{"formula": "YPtSi", "sg": "Imm2", "xc": "r²SCAN", "formation energy [eV per atom]": -1.27}
{"formula": "Na8Sr3MgNi4F24", "sg": "P1", "xc": "r²SCAN", "remark": "the magnetic order is undecided", "magnetic moment [μB per atom]": 0.00}
{"formula": "SrCoO2", "sg": "I-42d", "xc": "r²SCAN", "density [g/cm³]": 5.36, "cohesive energy [eV/atom]": 5.03}
{"formula": "Ca5Fe3O8", "sg": "F222", "xc": "r2SCAN+U", "remark": "the magnetic order is undecided", "lead of parallel spins over the best other order [meV per magnetic atom]": -6.9}
{"formula": "LiBe2BO3F2", "sg": "P1", "xc": "the learned potential PET-MAD, at its own relaxed structure and not DFT's", "volume by a learned potential [Å³ per atom]": 11.54, "formation energy by a learned potential [eV per atom]": -3.005, "energy above rivals by a learned potential [meV per atom]": 86}
{"formula": "Pb4MgTiNb2O12", "sg": "Pmm2", "xc": "r²SCAN", "formation energy [eV per atom]": -2.36}
{"formula": "LiCoPdF6", "sg": "C2/m", "xc": "r²SCAN", "remark": "the magnetic order is undecided", "magnetic moment [μB per atom]": 0.00}
{"formula": "PbF3", "sg": "R-3m", "xc": "r²SCAN", "formation energy [eV per atom]": -2.26}
{"formula": "Rb3DyF6", "sg": "Fm-3m", "xc": "r²SCAN", "formation energy [eV per atom]": -3.52}
{"formula": "wurtzite CdS", "sg": "P6_3mc", "xc": "HSEsol", "calculated least direct gap [eV]": 2.12, "density [g/cm³]": 4.87, "energy above competing phases [meV/atom]": -414, "experiment": "band gap = 2.58 eV (at 1.3 K), density = 4.82 g/cm³ (300 K)"}
{"formula": "ThCu2Sn2", "sg": "P2_1/m", "xc": "r²SCAN", "formation energy [eV per atom]": -0.38}
{"formula": "ScMnBe", "sg": "Imma", "xc": "r²SCAN", "largest atomic moment [μB]": 3.32, "magnetisation [T]": 0.00, "size of the spin polarisation at Fermi level [%]": 0.0, "lead of parallel spins over the best other order [meV per magnetic atom]": -184.9}